Crystal  Symmetry  Case  Method  Remark  Result  expt.
1T-GeI2  -  cell and ions relaxed in r2SCAN+rVV10  B3LYP  it relaxed far from the starting structure  theoretical minimum direct energy gap 3.09 eV  band gap 2.59 eV (optical measurement)
Li3NiCoMnO6  C2, No. 5  -  RPBE  -  Ni spin moment 1.51 μ_B; Mn spin moment 2.50 μ_B  -
rock-salt SnTe  Fm-3m  -  r2SCAN, corrected for spin-orbit coupling  -  formation energy -0.2 eV per atom  formation enthalpy -60.7 kJ/mol (298 K)
UB4  P4/mbm, No. 127  -  rVV10  -  formation energy -0.5 eV per atom  formation enthalpy -245.6 kJ/mol, or -0.5091 eV/atom (tetragonal, 298 K)